First-principles data

[PBEsol] ordered In0.5Al0.5P0.5As0.5 [R3m], -1% biaxial strain in the (0001) plane: volume = 23.7 Å³/atom
[PBE] YScIn2N4 [Cm]: volume = 13.1 Å³/atom
[PBE] GaAl2 [P-3m1]: volume = 17.1 Å³/atom
[PBE] YSc6GaN8 [Pmm2]: volume = 11.8 Å³/atom
[PBEsol] TiIr3O8 [C2/m], +1.2% uniaxial strain along [010]: volume = 10.6 Å³/atom
[MACE-MPA-0+D3(BJ) (machine-learned potential)] ScTaO4 [Cmc21]: volume = 12.8 Å³/atom
[PBE] Sn6SSe5 [P2/m]: volume = 27.4 Å³/atom
[r2SCAN] ThAl [Cmcm], +1.2% uniaxial strain along [100]: volume = 27.0 Å³/atom
[MACE-MPA-0 (machine-learned potential)] ordered MgS0.6Se0.4 [R3m]: volume = 24.9 Å³/atom
[PBE] HfMoS5 [I4mm], at 1 GPa: volume = 34.3 Å³/atom
[r2SCAN] fcc Cu, +0.8% uniaxial strain along [110]: volume = 11.5 Å³/atom [lab value: unstrained Cu (Fm-3m): volume = 11.81 Å³/atom (diffraction)]
[PBEsol] WZrRuN3 [P-6]: volume = 11.1 Å³/atom
[Tersoff (force field)] ordered Ge0.5625Si0.4375 [Pm], +1.2% biaxial strain in the (100) plane: volume = 21.8 Å³/atom
[GFN1-xTB (tight binding)] ordered InP0.125As0.875 [I-42m], at 0.5 GPa: volume = 27.6 Å³/atom
[PBE] ReMoO6 [P4/mmm], -2% biaxial strain in the (001) plane: volume = 13.2 Å³/atom
[PBE] SnGe3Te4 [R-3m], +1.6% biaxial strain in the (10-10) plane: volume = 29.7 Å³/atom
[PBE] Ti5Nb2N7 [C2/m], +1.5% biaxial strain in the (010) plane: volume = 10.1 Å³/atom
[rev-vdW-DF2] InB2N3 [Amm2]: volume = 10.8 Å³/atom
[PBE] ZrGeO4 [Cmmm]: volume = 11.5 Å³/atom [lab value: ZrGeO4 (I41/a): volume = 10.41 Å³/atom (diffraction)]
[MACE-MPA-0 (machine-learned potential)] TiMoCo6 [P-6m2]: volume = 11.6 Å³/atom
[PET-MAD-S 1.6 (machine-learned potential)] MoSi [P213]: volume = 14.2 Å³/atom
[PET-OMat-S (machine-learned potential)] Ni2NBr [P3m1]: volume = 14.4 Å³/atom
[PBE] ordered PtGe0.5Si0.5 [Pmma], +1.5% biaxial strain in the (001) plane: volume = 15.9 Å³/atom
[LAK] PbSi2Ge3 [P3m1]: volume = 25.7 Å³/atom
[LAK] tetragonal BaTiO3 [P4mm]: volume = 13.5 Å³/atom [lab value: volume = 12.85 Å³/atom (diffraction)]
[PET-OMat-S+D3(BJ) (machine-learned potential)] AlB3N4 [Imm2]: volume = 10.6 Å³/atom
[PBEsol] Ba2ScTaO6 [Pmm2]: volume = 13.8 Å³/atom
[GFN1-xTB (tight binding)] wurtzite BP, -3% uniaxial strain along [11-20]: volume = 11.7 Å³/atom [lab value: unstrained BP (F-43m): volume = 11.68 Å³/atom (diffraction)]
[PBE] SrPbSn2O6 [Pmm2]: volume = 14.1 Å³/atom
[r2SCAN] Pd6GeSi2 [P-62m]: volume = 14.5 Å³/atom
[PBE] ZnTe [F-43m]: volume = 29.5 Å³/atom [lab value: volume = 28.22 Å³/atom (diffraction)]
[PET-OMat-S (machine-learned potential)] TaWNi6 [P-6m2]: volume = 12.1 Å³/atom